formula	symmetry	case	method	remark	V/N [Å3/atom]	observed
C15 Cr2Nb	Fd-3m	-	LAK	-	14.3	volume = 14.13 Å³/atom (diffraction)
BaCa3Zn4Ge4	C2/m	-1.6% uniaxial strain along [001]	DFT-PBEsol	-	22.3	-
SnZnSr	P63/mmc	-	DFT-r2SCAN	-	28.2	-
AlIn2NAs2	I-4m2	-	HISS	-	21.3	-
NiFe2Hf3	P4/mmm	+2% uniaxial strain along [100]	MACE-MPA-0 (machine-learned potential)	-	15.8	-
In3NbS4	I-43m	-	PET-OMAD-S (machine-learned potential)	-	25.8	-
Zn6SeSTe4	I222	-	DFT-r2SCAN	-	23.6	-
C49 zirconium disilicide	-	-	MACE-MPA-0 (machine-learned potential)	-	16.7	volume = 16.79 Å³/atom (diffraction)
RuHfK2O6	Fm-3m	-	DFT-PBEsol	doubtful	12.5	-
ordered TlGaSe1.5Te0.5	R3m	-	r2SCAN+D3(BJ)	-	29.1	-
PdTiGe	F-43m	-	rSCAN	-	17.2	PdTiGe (P-62m): volume = 15.52 Å³/atom (293 K, diffraction)
Na2GeN2	I4/mmm	+1.5% biaxial strain in the (100) plane	DFT-HSE06	-	16.9	-
CdHgTe2	Pmn21	at 1 GPa	HISS	-	33.9	-
ordered ScIn0.5Ga0.5O3	P-3m1	at 6 GPa	DFT-r2SCAN	-	11.8	-
Zn2AuCaSi	I4mm	-3.6% uniaxial strain along [100]	DFT (LDA)	-	17.4	-
Li3Na3TePo2	Imm2	+1.5% uniaxial strain along [001]	DFT-PBEsol	-	29.1	-
rutile-type ruthenium dioxide	-	-	HSE12s	-	10.1	volume = 10.46 Å³/atom (diffraction)
SnSrS2	P4/mmm	-	DFT-r2SCAN	-	26.1	-
wolframite-type indium tantalate	-	+0.5% biaxial strain in the (001) plane	DFT-r2SCAN	-	12.2	unstrained InTaO4 (P2/c): volume = 11.98 Å³/atom (diffraction)
RhMnZr2	P4/mmm	-	DFT-r2SCAN	-	16.8	-
cobalt triantimonide skutterudite	-	at 1 GPa	DFT-r2SCAN	-	23.0	CoSb3 (Im-3) at ambient pressure: volume = 23.69 Å³/atom (diffraction)
B7P2Bi3Sb2	R3m	at 5 GPa	DFT-HSE06	-	16.3	-
Sc3As2S	Immm	-2% biaxial strain in the (100) plane	PET-MAD-S 1.6 (machine-learned potential)	-	19.1	-
wurtzite BeS	P63mc	-	DFT-r2SCAN	-	14.5	-